Computed values

WMo11 (Immm, no. 71) / DFT (r2SCAN) / lattice parameter a 4.465 Å / cell length b 6.312 Å / unit cell dimension c 13.39 Å / crystallographic density Dx 10.91 g cm⁻³ / average distance from each atom to its closest neighbor 2.730 Å / shortest bond length from W to its first coordination sphere 2.735 Å
Si3Ge4 (C2/m, no. 12) / DFT (r2SCAN) / lattice parameter a 13.04 Å / cell length b 3.935 Å / unit cell dimension c 11.79 Å / crystallographic density Dx 4.134 g cm⁻³ / average distance from each atom to its closest neighbor 2.391 Å / conventional unit cell angle β 95.77 °
Hf2CoCu3Al2 (P3m1, no. 156) / MACE-MPA-0 (machine-learned potential) / wavenumber of the lowest-lying optical phonon at the Brillouin zone centre (negative if imaginary) 84.68 cm-1
PbMgF4 (Cmcm) / vdW-DF2 / formation energy per atom -3.35 eV/atom
Hg2MgTe3 (P-3m1, no. 164) / HISS / wavenumber of the lowest-lying optical phonon at the Brillouin zone centre (negative if imaginary) -77.21 cm-1
ZrNb2VN4 (P2/m, no. 10), spins alternating (010) planes / DFT (r2SCAN) / crystallographic density Dx 7.404 g cm⁻³ / average distance from each atom to its closest neighbor 2.189 Å
VMnCoGe (P4mm, no. 99) / MACE-MPA-0 (machine-learned potential) / bulk modulus K 165 GPa
AuCuFe2O4 (P-6m2, no. 187), -2.4% biaxial strain in the (0001) plane / DFT (r2SCAN) / magnetic moment 1.24 μB/atom
chalcopyrite MgSiAs2, -4.5% biaxial strain in the (100) plane / DFT (PBEsol) / calculated lowest direct bandgap 0.751 eV [measured: unstrained MgSiAs2 (I-42d): optical gap 1.83 eV (at an unstated temperature)]
RaMnTeO6 (P312, no. 149), at 6 GPa / DFT (PBEsol) / hole eff. mass (directional harmonic avg.) 2.811 m0 / maximum local spin moment 2.649 μB / magnetocrystalline anisotropy energy (positive for an easy axis) -0.010 meV per atom / magnetocrystalline anisotropy energy density (positive for an easy axis) -0.117 MJ/m³ / orbital moment of the most magnetic element -0.025 μB
Ti4CoCu8Al3 (P4/mmm, no. 123), -1.6% biaxial strain in the (001) plane / hybrid DFT (HSE06) / calculated bandgap 0.00 eV
CoNiCu (P3m1, no. 156), at 12 GPa / optB88-vdW / near-Fermi-level density of states (DOS, window half-width ≈ 0.2 eV) 0.987 states/eV per atom / average Fermi velocity 3.156 10⁵ m/s / spin polarisation near the Fermi level -64.35 % / maximum local spin moment 1.446 μB
CuGaTeS (Cc, no. 9), +1% biaxial strain in the (001) plane / DFT (PBEsol) / calculated bandgap 0.51 eV
C7H5F2NO (P2_1, no. 4), at 6 GPa / r2SCAN+D3(BJ) / longest center-to-vertex distance in the F coordination polyhedron 1.342 Å / ΔV/V0 -19.20 %
Na2InScSe4 (I-4, no. 82) / OFR2 / atomic volume 29.2 Å³/atom
CaPb2Te3 (Immm, no. 71), on the lattice of CaSn2Te3 / DFT (PBEsol) / transverse acoustic velocity vT in polycrystalline form 1.897 km/s / θD from the mean sound velocity 199.5 K